Compound, Space group, Theory, Average volume per atom [Å^3/atom], observed
tetragonal NaInSe₂, No. 122, r2SCAN, 30, NaInSe2 (R-3m): volume 23.79 Å³/atom (diffraction)